DFT results

r2SCAN gives V_Ti[0] in Zr2TiMoC4 (space group C2/m) (32-atom cell) an average nearest-neighbor outward relaxation at the defect site of 0.102 Å and a maximum host-atom displacement of 0.151 Å.
PBEsol gives AgFeRh4Al2 (space group P4/mmm) a magnetization M of 0.55 μ_B/atom.
vdW-DF2 gives Ge substituting for P in chalcopyrite MgSiP2 (space group I-42d) (1 in 20) (remark: doubtful: it includes the strain energy of another functional's geometry) a substitutional energy of 1.90 eV.
Experiment gives undoped Ga2S3 (monoclinic, Cc) a band gap of 3.05 eV (single crystal, 300 K, thermoreflectance). r2SCAN predicts that As_S (site 1 of 3) in hexagonal Ga2S3 (space group P6_1) (1 in 18) has a calculated maximum gap around the Fermi energy of 1.373 eV.
r2SCAN predicts that a (110)-oriented ScHfN2 surface (space group P4/mmm) (11.2 Å film) has a N(E) within ~0.2 eV of E_F of 0.266 states/eV per atom.
vdW-DF2 predicts that Sn_Ga in AuCu3-type ScGa3 (1 in 24) (remark: doubtful: it includes the strain energy of another functional's geometry) has a substitutional energy of 0.53 eV.
MACE-MPA-0 (machine-learned potential) gives Zr4MoGa3 (space group I4/mcm) a formation enthalpy of -0.53 eV atom⁻¹.
PET-OMAD-S (machine-learned potential) gives Nb2CSi (space group P6_3/mmc) a lowest optical phonon frequency at Γ (imaginary shown as negative) of 104.7 cm-1.
PBEsol gives a (100)-oriented Ti2PtNi2 surface (space group P4/mbm) (13.4 Å film) an E_vac − E_F of 4.00 eV.
SOGGA gives Zn_Au (site 4 of 5) in Sr4Au5Ge3 (space group Cm) (1 in 15) a N(E) within ~0.4 eV of E_F of 0.353 states/eV per atom.
r2SCAN+D3(BJ) gives Bi_Se (site 2 of 3) in Cd3ZnSSe3 (space group P3m1) (1 in 12) (remark: doubtful: the moment doesn't fit the electron count, so bands are partly filled on this k-mesh) a total spin magnetic moment of the cell of 0.778 μB and a highest spin magnetic moment among all atomic sites of 0.245 μB.
DD-r2SCANH predicts that β-UNiO4 has a calculated maximum gap around the Fermi energy of 2.324 eV, a calculated gap between the highest occupied and lowest unoccupied levels of 2.324 eV and a highest spin magnetic moment among all atomic sites of 1.688 μB.
r2SCAN predicts that V_K[0] (next to 3 As, 3 K and 3 Rb) in RbK5As2 (space group P3m1) (24-atom cell, from the pure elements) has an E_f of 1.21 eV.
vdW-DF-C09 gives a (10-10)-oriented hexagonal LiIO3 surface (18.7 Å film) an electron affinity χ of 3.01 eV.
HSE06 gives a (100)-oriented Sr5CaZn6 surface (space group Cmmm) (8.0 Å film) a N(E) within ~0.2 eV of E_F of 0.714 states/eV per atom.
HSE06 predicts that a neutral Ga vacancy (next to 4 Fe and 6 Ga) in ZrFe5Ga7 (space group C2) (26-atom cell, from the pure elements) (remark: doubtful: it includes the strain energy of another functional's geometry) has an E_f of 1.09 eV.